{"formula": "LuCoAl", "sg": "#38", "xc": "PBE", "total magnetic moment per atom [μB/atom]": 0.09}
{"formula": "CrCl3", "case": "2D form, +1% in-plane biaxial strain", "xc": "HSE06", "total magnetic moment per atom [μB/atom]": 0.75}
{"formula": "cubic SrVO3", "sg": "#221", "case": "spin-polarized, FM", "xc": "HSEsol", "remark": "doubtful", "total magnetic moment per atom [μB/atom]": 0.20}
{"formula": "L10 NiFe", "sg": "#123", "xc": "PBE", "total magnetic moment per atom [μB/atom]": 1.63, "expt.": "Fe0.5Ni0.5 (alloy, Fm-3m): saturation moment per atom = 1.65 μB (magnetisation)"}
{"formula": "CoPt2Ni", "sg": "#119", "xc": "PBE", "total magnetic moment per atom [μB/atom]": 0.82}
{"formula": "Pb2Ni2OF6", "sg": "Fd-3m", "xc": "r2SCAN", "total magnetic moment per atom [μB/atom]": 0.00}
{"formula": "MnFe2Ni", "sg": "#47", "xc": "LDA (VWN)", "remark": "doubtful", "total magnetic moment per atom [μB/atom]": 0.54}
{"formula": "magnetite (Fe3O4)", "case": "biaxial ε∥ = +2.4%, (001) plane", "xc": "r2SCAN", "remark": "not the ground state", "total magnetic moment per atom [μB/atom]": 2.00, "expt.": "unstrained Fe3O4 (magnetite, Fd-3m): saturation moment per atom = 0.586 μB (0 K)"}
{"formula": "Ni3Sb2O7", "sg": "#36", "xc": "PBE+U", "total magnetic moment per atom [μB/atom]": 0.00}
{"formula": "MnCo3", "sg": "#187", "xc": "r2SCAN", "total magnetic moment per atom [μB/atom]": 2.20, "expt.": "Co0.75Mn0.25 (alloy, Fm-3m): saturation moment per atom = 0.5 μB (magnetisation)"}
{"formula": "FeSi-type MnSi", "case": "biaxial ε∥ = -1%, (001) plane", "xc": "revTPSS", "total magnetic moment per atom [μB/atom]": 0.50, "expt.": "unstrained MnSi (P213): saturation moment per atom = 0.2 μB (magnetization measurement)"}
{"formula": "Cd2Mn2SeTe3", "sg": "Cm", "case": "+1.5% biaxial strain in the (001) plane", "xc": "LDA", "total magnetic moment per atom [μB/atom]": 1.25}